Simulation summary

C$_{5}$H$_{4}$O$_{2}$N$_{4}$ [No. 2]; r2SCAN+rVV10; volume per atom 9.1 Å³/atom [measured: volume = 9.55 Å³/atom (100 K, diffraction)]
Zr6NbIr5 [Cmmm]; DFT-r2SCAN; nearest-neighbour bond length d(Zr–Ir) 2.84 Å; nearest-neighbour bond length d(Zr–Nb) 2.87 Å
MgK2SiTe4 [No. 121]; DFT-HSE06; theoretical VBM–CBM gap 1.97 eV
Gd2MgGeO6 [R-3]; DFT-r2SCAN; energy above hull (E$_{hull}$) 32 meV/atom; cohesive energy of the solid 6.12 eV atom⁻¹; mass density 7.59 g/cc
ZnPtRh$_{2}$O$_{6}$ [No. 65]; DFT-r2SCAN; mass density 8.46 g/cc
CsY$_{10}$C$_{4}$I$_{18}$ [No. 2]; r2SCAN+rVV10; 5p orbital population per Cs atom (occupied states) 6.0; DOS-weighted average of E − E$_{VBM}$ over occupied Cs 5p states -9.75 eV; 4d orbital population per Y atom (occupied states) 2.0; 2p orbital population per C atom (occupied states) 3.2; 5p orbital population per I atom (occupied states) 5.3; DOS-weighted average of E − E$_{VBM}$ over occupied I 5p states -3.67 eV
Ta$_{2}$Ni$_{3}$Al [No. 194]; DFT-r2SCAN; shear modulus 102 GPa; Young modulus 263 GPa; lateral contraction ratio ν 0.29; mass density 11.8 g/cc; bulk modulus −V(∂P/∂V) 211 GPa; elastic anisotropy index Aᵁ 0.04
Mo$_{2}$FeGaN [No. 123]; DFT-r2SCAN; electronic DOS at the Fermi energy 0.49 per eV per atom
C$_{10}$H$_{28}$ClN$_{5}$O$_{11}$S [No. 5]; r2SCAN+rVV10; 2p orbital population per C atom (occupied states) 2.7; DOS-weighted average of E − E$_{VBM}$ over occupied C 2p states -4.91 eV; 1s orbital population per H atom (occupied states) 0.6; DOS-weighted average of E − E$_{VBM}$ over occupied H 1s states -5.83 eV; 2p orbital population per O atom (occupied states) 4.7; DOS-weighted average of E − E$_{VBM}$ over occupied O 2p states -3.15 eV
CoPd$_{2}$Al$_{2}$ [No. 65]; DFT-r2SCAN; magnetic moment per atom 0.00 μ_B/atom
NaV(SO$_{4}$)$_{2}$ [No. 148]; r2SCAN+U; formation energy per atom -1.92 eV atom⁻¹
SrLaCuO$_{4}$ [No. 107]; DFT-r2SCAN; 5d orbital population per La atom (occupied states) 1.2; DOS-weighted average of E − E$_{VBM}$ over occupied La 5d states -2.83 eV; 4f orbital population per La atom (occupied states) 0.2; DOS-weighted average of E − E$_{VBM}$ over occupied La 4f states -2.03 eV; 3d orbital population per Cu atom (occupied states) 8.9; DOS-weighted average of E − E$_{VBM}$ over occupied Cu 3d states -3.68 eV
Rb$_{2}$AgBr$_{2}$Cl$_{2}$ [No. 25]; DFT-HSE06; theoretical E$_{g}$^dir 1.48 eV
Ba$_{2}$YZrO$_{6}$ [No. 225]; DFT-r2SCAN; electronic DOS at the Fermi energy 0.50 per eV per atom
La$_{2}$ZnAl$_{3}$ [No. 194]; DFT-r2SCAN; principal component of the electric field gradient at the lanthanum site 13.7 ×10²¹ V/m²; quadrupole asymmetry parameter for lanthanum 0.00; unsigned quadrupole coupling constant (QCC) of La 68.3 MHz; frequency of the uppermost La NQR line 14.6 MHz; principal component of the electric field gradient at the zinc site 1.31 ×10²¹ V/m²; quadrupole asymmetry parameter for zinc 0.00
MgIrGe [No. 189]; DFT-r2SCAN; Re ε$_{r}$ at 633 nm wavelength 0.27; ε$_{2}$ at 633 nm 23
Fe$_{10}$OF$_{19}$ [No. 38]; r2SCAN+U; elastic constant C$_{44}$ 14.5 GPa; elastic constant C$_{55}$ 21.6 GPa; elastic constant C$_{66}$ 38.0 GPa
Cs5LiBi2 [P63/mmc]; r2SCAN+rVV10; 5p orbital population per Cs atom (occupied states) 6.0; DOS-weighted average of E − E$_{VBM}$ over occupied Cs 5p states -9.97 eV; 6s orbital population per Bi atom (occupied states) 1.8; DOS-weighted average of E − E$_{VBM}$ over occupied Bi 6s states -9.09 eV; 6p orbital population per Bi atom (occupied states) 4.7; DOS-weighted average of E − E$_{VBM}$ over occupied Bi 6p states -0.52 eV
La$_{2}$V$_{2}$N$_{5}$ [No. 1]; DFT-r2SCAN; energy above hull (E$_{hull}$) 11 meV/atom; cohesive energy of the solid 6.01 eV atom⁻¹; mass density 6.01 g/cc
Ca2AlCrO5 [Ima2]; r2SCAN+U; incompressibility 149 GPa
La$_{2}$PdIn$_{3}$ [No. 25]; DFT-r2SCAN; 5d orbital population per La atom (occupied states) 2.0; occupied La 5d band center relative to the Fermi level -2.05 eV; 4f orbital population per La atom (occupied states) 0.1; occupied La 4f band center relative to the Fermi level -1.35 eV; 4d orbital population per Pd atom (occupied states) 9.3; occupied Pd 4d band center relative to the Fermi level -2.92 eV
Cs$_{2}$K$_{2}$OsO$_{4}$ [No. 12]; DFT-r2SCAN; electron effective mass 3.70 m_0
RhLa6Cl11 [No. 12]; r2SCAN+rVV10; electron DOS effective mass 9.6 m_0; effective density of states for electrons at T = 300 K 7.5e+20 cm⁻³; energy difference between the first and second conduction bands 0.09 eV; hole eff. mass 5.0 m_0; m$_{dh}$* 5.7 m_0; valence band effective density of states N$_{v}$ at 300 K 3.4e+20 cm⁻³
Mg$_{2}$NbRh$_{3}$ [No. 164]; DFT-r2SCAN; 4d orbital population per Nb atom (occupied states) 4.1; occupied Nb 4d band center relative to the Fermi level -3.39 eV; 4d orbital population per Rh atom (occupied states) 8.5; occupied Rh 4d band center relative to the Fermi level -2.96 eV
PtZnGe [P4/nmm]; DFT-r2SCAN; CIE 1976 lightness 80; CIELAB a* 1; CIELAB b* 1; C* value in CIELAB color space 1
Fr$_{4}$InSbCl$_{12}$ [No. 123]; r2SCAN+rVV10; mean atoms-in-molecules (AIM) basin volume for Fr 39.9 Å³; mean atoms-in-molecules (AIM) basin volume for In 13.5 Å³; mean atoms-in-molecules (AIM) basin volume for Sb 12.2 Å³; mean atoms-in-molecules (AIM) basin volume for Cl 31.6 Å³
Li2ThP2 [P-3m1]; r2SCAN+SOC; SOC-induced valence-band spin splitting 0.00 meV; linear spin-splitting coefficient for holes 0.00 eV Å; conduction band spin-splitting energy 0.00 meV; conduction-band spin-splitting coefficient α 0.00 eV Å
Ir$_{2}$CrSi [No. 139]; DFT-r2SCAN; density of states at the Fermi level with spin-orbit coupling 0.27 per eV per atom; cohesive energy with SOC 5.70 eV atom⁻¹
BiAuSnTe3 [P21/m]; r2SCAN+rVV10; valence-band separation E$_{v1}$ − E$_{v2}$ 0.18 eV
Co$_{2}$RuInC [No. 123]; DFT-r2SCAN; volume per atom 12.1 Å³/atom
Sc6Si2SeS3 [C2/m]; DFT-r2SCAN; elastic constant C$_{11}$ 196 GPa; elastic constant C$_{12}$ 38.0 GPa; elastic constant C$_{13}$ 36.3 GPa; elastic constant C$_{22}$ 160 GPa; elastic constant C$_{23}$ 69.3 GPa; elastic constant C$_{33}$ 165 GPa
Tl2RuCl4F2 [C2/m]; r2SCAN+rVV10; highest spin moment in any atom-centred sphere 1.11 μ_B